D022 TaAl3 (I4/mmm), +1% uniaxial strain along [110] | GGA-PBEsol (remark: without LO-TO splitting) | highest zone-center phonon frequency 363 cm⁻¹
Li2CdPb (Fm-3m) | GGA-PBEsol (remark: without LO-TO splitting) | highest zone-center phonon frequency 290 cm⁻¹
Al3PAs2 (P3m1) | GGA-PBEsol (remark: without LO-TO splitting) | highest zone-center phonon frequency 426 cm⁻¹
HfPtS4 (P2/m) | PBE+D3(BJ) (remark: without LO-TO splitting) | highest zone-center phonon frequency 347 cm⁻¹
Ruddlesden-Popper Sr2HfO4 (I4/mmm) | optB88-vdW (remark: without LO-TO splitting) | highest zone-center phonon frequency 610 cm⁻¹
ordered Si0.5Ge0.5 (Imm2), +2% biaxial strain in (001), no Poisson relaxation | Tersoff (force field) (remark: without LO-TO splitting) | highest zone-center phonon frequency 478 cm⁻¹ [experimental value: Si0.5Ge0.5 (diamond-type random alloy, Fd-3m): highest zone-centre phonon = 490 cm⁻¹ (film, 300 K, Raman scattering)]
ordered Sn0.2Si0.8C (Imm2), (001) biaxial strain, ε = -1% | GGA-PBEsol (remark: without LO-TO splitting) | highest zone-center phonon frequency 880 cm⁻¹
WMo2 (Fmmm) | r²SCAN (remark: without LO-TO splitting) | highest zone-center phonon frequency 240 cm⁻¹